Calculated properties

With GGA-PBEsol, we obtain for manganese arsenide (space group Pnma, #62) a net magnetization of 0.8 μB/atom. Measurements on MnAs (phase not stated) find a saturation moment per atom of 1.7 μB (extrapolated to 50 at.% As and 0 K).
With PBEsol+U, we obtain for KEuAu2Al2 (space group Cm, #8) (remark: doubtful) a density of states within about 0.2 eV of the Fermi energy of 0.412 states/eV per atom and an electron spin polarization in an energy window around E_F of -1.92 %.
With GGA-PBEsol, we obtain for YInN2 (space group C2/m, #12) ([100] axis strained uniaxially by +2%) a unit-cell edge length a of 17.79 angstrom, a cell length b of 3.372 angstrom, a c lattice constant of 5.780 angstrom, a ρ of 7.052 g/cm3, a mean NN distance of 2.353 angstrom and a shortest center-to-vertex distance in the Y coordination polyhedron of 2.328 angstrom.
Calculations on C1b MnNiSb with GGA-PBEsol yield a V/N of 17 Å³/atom. In experiments on it, the volume is 17.23 Å³/atom (diffraction).